First-principles data

compound & symmetry & experimental value & theory & V/N [A^3/atom] \\
\hline
CoPd$_5$Pb$_2$Bi$_2$Se$_4$ & C2, no. 5 & - & PBEsol & 20.9 \\
CuFeSc2O6 & C2/m & - & r²SCAN+U & 10.9 \\
MgIrAs$_2$Se$_6$ & Pbca, no. 61 & - & r²SCAN+rVV10 & 21.4 \\
FeOs4Al3 & P4/mmm & - & r2SCAN & 13.3 \\
W$_3$Ge$_2$ & I4/mmm, no. 139 & - & r2SCAN & 15.4 \\
Ti2O3 & Immm & Ti2O3 (R-3c): volume 10.44 Å³/atom (diffraction) & r2SCAN & 10.5 \\
W2CrCu3 & P1 & - & r2SCAN & 13.4 \\
KBe$_5$Al$_4$B$_{11}$O$_{28}$ & P2, no. 3 & - & r2SCAN & 8.0 \\